Q: What does DFT-r2SCAN give for BaYAgSe3 (#63)?
A: The longest distance from Ag to its first shell of neighbours is 2.645 Å.

Q: What does DFT-HSE06 give for LaNi2Ge (#63) (ε_biax = -1.6% in the (001) plane)?
A: The density of states within about 0.2 eV of the Fermi level is 0.581 states/eV per atom.

Q: What does DFT-HSE06 give for K2ScTlCl6 (#146) (30% unlike-species pairs, R3 ordering)?
A: The volume is 32 Å³/atom.

Task: estimate the MEAM (force field) result for CrCo7 (#123) (ε_biax = +3% in the (001) plane).
Answer: volume 11 Å³/atom

Task: estimate the DFT-r2SCAN result for stannite Cu2ZnGeSe4 (+3% strain along [110], no Poisson relaxation).
Answer: energy relative to the unstrained cell 6.728 meV/atom and uniaxial stress, positive in tension 3.206 GPa

Task: estimate the DFT (LDA) result for ZrRu5Si4 (P4/mmm).
Answer: density of states within about 0.2 eV of the Fermi level 0.397 states/eV per atom

Task: estimate the PET-OMat-S (machine-learned potential) result for Hg2CrAl3O8 (#166).
Answer: shear modulus (Hill average) 50.37 GPa, Young's modulus (Hill average) 136.4 GPa, elastic constant C11 223.1 GPa, elastic constant C12 99.41 GPa, elastic constant C13 121.3 GPa and elastic constant C33 291.7 GPa

Q: What does DFT-PBEsol give for FeCu2 (#69) (+1.5% biaxial (001) strain at constant perpendicular cell length) (remark: not the ground state)?
A: The mean distance to the nearest neighbour is 2.511 Å, the shortest distance from Cu to its first shell of neighbours is 2.511 Å and the longest distance from Cu to its first shell of neighbours is 2.576 Å.

Task: estimate the DFT-PBEsol result for NiAs-type ScTe.
Answer: reflectance at 589 nm 28.95 %, refractive index at 589 nm 2.248, extinction coefficient at 589 nm 1.451, refractive index at 193 nm 1.742 and extinction coefficient at 193 nm 2.277

Task: estimate the DFT (LDA) result for CuRuAl2 (#123).
Answer: density of states within about 0.4 eV of the Fermi level 0.446 states/eV per atom

Q: What does DFT-r2SCAN give for Gd2S3-type Y2O3?
A: The volume is 13 Å³/atom.
Experiment gives Y2O3 (Ia-3) a volume of 14.87 Å³/atom (diffraction).

Q: What does DFT-PBEsol give for K2Ba2SbBi (#99)?
A: The volume is 48 Å³/atom.

Task: estimate the MACE-MPA-0 (machine-learned potential) result for MnFe3Pt12 (#229) (remark: not the ground state).
Answer: lowest optical phonon at the zone centre (negative if imaginary) 59.17 cm⁻¹

Q: What does DFT-PBEsol give for Co4Pt5 (#139)?
A: The net moment is 1.0 μB/atom.

Task: estimate the HSE03 result for Au8In3Sn (R3m).
Answer: density of states within about 0.4 eV of the Fermi level 0.341 states/eV per atom

Task: estimate the HSEsol result for MoRu2Zn (Fm-3m).
Answer: lowest optical phonon at the zone centre (negative if imaginary) 152.0 cm⁻¹

Task: estimate the DFT-PBEsol result for Co4PtPd3 (R3m).
Answer: density 12.15 g/cm³, mean distance to the nearest neighbour 2.507 Å, lattice constant a 2.646 Å, lattice constant c 50.72 Å and mean distance from the Pd site to its 12 nearest neighbours 2.676 Å

Task: estimate the DFT-r2SCAN result for 21H-SiC (P3m1) (+3% biaxial strain in the (0001) plane, other dimensions held) (remark: without LO-TO splitting).
Answer: top optical phonon 938 cm-1
Experiment gives unstrained SiC (3-layer polytype, F-43m) a highest zone-centre phonon of 795 cm⁻¹ (Raman).

Q: What does DFT-HSE06 give for Cs3MnO4 (#121)?
A: The volume is 24 Å³/atom.

Q: What does DFT (LDA) give for cubic perovskite SrNbO3 (#221) (+1.6% biaxial (111) strain at constant perpendicular cell length)?
A: The density of states within about 0.2 eV of the Fermi level is 0.249 states/eV per atom.

Task: estimate the DFT (LDA) result for Ge3Si (Imm2).
Answer: volume 22 Å³/atom

Q: What does HSE06+BSE give for CaY2ZrO6 (#146) (shear strain of +4.5% between the [0001] and [11-20] directions)?
A: The binding energy of the lowest direct exciton is 1.046 eV, the energy of the lowest bright exciton is 5.467 eV and the refractive index at 589 nm with excitons is 2.061.

Task: estimate the DFT-HSE06 result for Pd7Co (#139) (remark: not the ground state).
Answer: density of states within about 0.4 eV of the Fermi level 0.559 states/eV per atom, spin polarisation near the Fermi level -45.64 % and largest spin moment on one atom 2.715 μB

Q: What does DFT-PBEsol give for YPt2Ge2 (P4/nmm)?
A: The volume is 18 Å³/atom.